Q: What does DFT-LDA give for NbMoN in P4/nmm (-2% biaxial strain in the (001) plane)?
A: The average volume per atom is 11.8 A^3/atom.

Task: estimate the r2SCAN+rVV10 result for intermetallic La₄CuIn₃ in #25.
Answer: average volume per atom 30.5 A^3/atom

Q: What does r2SCAN meta-GGA give for In in I4/mmm (-1.5% biaxial strain in the (100) plane)?
A: The average volume per atom is 25.9 A^3/atom.
Measurements on unstrained In (I4/mmm) find a volume of 25.49 Å³/atom (diffraction).

Q: What does HSE06 hybrid DFT give for CaAg4P2 in Cmmm?
A: The average volume per atom is 18.5 A^3/atom.

Q: What does r2SCAN+D3(BJ) give for CaThBr₆ (calcium thorium bromide) in #12?
A: The average volume per atom is 35.7 A^3/atom.

Task: estimate the PET-OMat-S (machine-learned potential) result for BeMg3Te3S in Cm.
Answer: average volume per atom 28.2 A^3/atom

Task: estimate the DFT (PBEsol) result for intermetallic V₅Fe in #65.
Answer: average volume per atom 12.3 A^3/atom

Q: What does r2SCAN meta-GGA give for KLi₂F₃ (potassium lithium fluoride) in #71 (biaxially strained by +0.8% in the (010) plane)?
A: The average volume per atom is 11.5 A^3/atom.

Q: What does SevenNet-0 (machine-learned potential) give for Sr₂SiF₈ in #12?
A: The average volume per atom is 14.8 A^3/atom.

Q: What does DFT (PBEsol) give for intermetallic RuCuGa₂ in #123?
A: The average volume per atom is 13.2 A^3/atom.

Task: estimate the MACE-MPA-0 (machine-learned potential) result for SrCaAgBi in F-43m.
Answer: average volume per atom 30.7 A^3/atom

Task: estimate the HSE06 hybrid DFT result for Mg₂GeO₄ in #227 (uniaxially strained by -3% along [001]).
Answer: average volume per atom 9.9 A^3/atom
As measured, unstrained Mg2GeO4 (Fd-3m) has a volume of 10.01 Å³/atom (diffraction).

Task: estimate the HSE06 hybrid DFT result for intermetallic YIn in #63 (remark: doubtful: it relaxed to a cell whose proportions differ from the given one's by over 8%).
Answer: average volume per atom 28.4 A^3/atom
Experiment gives YIn (Pm-3m) a volume of 27.65 Å³/atom (diffraction).

Task: estimate the SevenNet-0 (machine-learned potential) result for TiTa2Ge6 in C222.
Answer: average volume per atom 16.3 A^3/atom

Q: What does SevenNet-0 (machine-learned potential) give for intermetallic Ni₅In in #189?
A: The average volume per atom is 12.2 A^3/atom.

Task: estimate the r2SCAN meta-GGA result for Sc₂SbTe in #160.
Answer: average volume per atom 25.8 A^3/atom